First-principles data

MS-B86bl predicts that SrPd2Al3 (space group P6/mmm, #191) has a density of states within about 0.2 eV of the Fermi level of 0.600 states/eV per atom. DFT-r2SCAN predicts that BaPbTe2 (space group R-3m) has an elastic Debye temperature of 172.4 K. PET-OMat-S (machine-learned potential) predicts that RbGeP (space group R3m) (remark: without LO-TO splitting) has a top optical phonon of 329 cm-1. DFT (LDA) predicts that ZrSnTi2Te8 (space group C2/m, #12) has a volume of 28.1 Å³/atom. rVV10 gives TiVS2Te2 (space group P-6m2, #187) (same cell size and shape as TiMoS2Te2) (remark: without LO-TO splitting) a top optical phonon of 345 cm-1. DFT-PBEsol predicts that CaLaPdAg (space group Amm2, #38) has a bulk modulus of 56 GPa. PET-OMAD-S (machine-learned potential) gives CuYSn (space group P63mc, #186) an energy of formation of -0.67 eV/atom. DFT-r2SCAN gives RbTlPdF3Br (space group Pm) (+1% biaxial strain in the (001) plane) a lowest optical phonon at the zone centre (negative if imaginary) of 16.63 cm⁻¹, a mean electronic relative permittivity of 3.170 and a long-wavelength refractive index (mean over directions) of 1.781. mBEEF predicts that LaCo2SnSi (space group I4mm, #107) has a density of states within about 0.2 eV of the Fermi level of 0.524 states/eV per atom. DFT (LDA) predicts that Pb4Se2STe (space group Cm, #8) (remark: doubtful: it includes the strain energy of another functional's geometry) has an energy of mixing from Pb4S3Te and Pb4Se3Te in the C2/m structure of 1.113 meV/atom. DFT-r2SCAN gives B2 CoGa (space group Pm-3m) (at 3 GPa) (remark: without LO-TO splitting) a top optical phonon of 252 cm-1. DFT-PBEsol predicts that GaAl2P3 (space group P3m1) (-1.6% uniaxial strain along [0001]) has a volume of 20.1 Å³/atom. AM05 predicts that MgZnSi (space group F-43m, #216) has an energy of formation of 0.03 eV/atom. DFT-r2SCAN gives SnSTe (space group I212121, #24) (-1% uniaxial deformation along [100]) a computed band gap of 1.24 eV. DFT-HSE06 predicts that InCu2Bi (space group Pmmn) has an energy of formation of 0.03 eV/atom. DFT-r2SCAN predicts that PtRh2Ga (space group Cmmm, #65) has an energy of formation of -0.37 eV/atom. DFT-HSE06 gives LaHfNi (space group P4/nmm) a computed band gap of 0.00 eV. r2SCAN+D3(BJ) predicts that Cu2Bi2O2SSe (space group P4mm) (+1.2% uniaxial strain along [001]) has an energy relative to the unstrained cell of 0.557 meV/atom and a uniaxial stress, positive in tension of 0.914 GPa. DFT-HSE06 gives Zn2Sn2PAs3 (space group C2, #5) a mean distance from Sn to its 4 nearest neighbours of 2.593 Å. DFT-HSE06 gives SnGe2 (space group P-3m1) (+1% biaxial strain in the (0001) plane) a computed band gap of 0.00 eV. r2SCAN+D3(BJ) predicts that zinc tungstate (space group P2/c, #13) (+2.4% uniaxial deformation along [001]) has a computed band gap of 3.32 eV. DFT-PBEsol predicts that Cs5AuO2S (space group P4/mmm, #123) has a mean electron mass of 0.95 m_e. When Ga2AlN3 (alloy, P63mc) is measured, the band gap is 4.09 eV (film, photoluminescence peak). B1WC predicts that Ga2AlN3 (space group P3m1, #156) has a computed band gap of 3.54 eV. DSH gives CsScSe2 (space group R3m, #160) a computed band gap of 2.94 eV.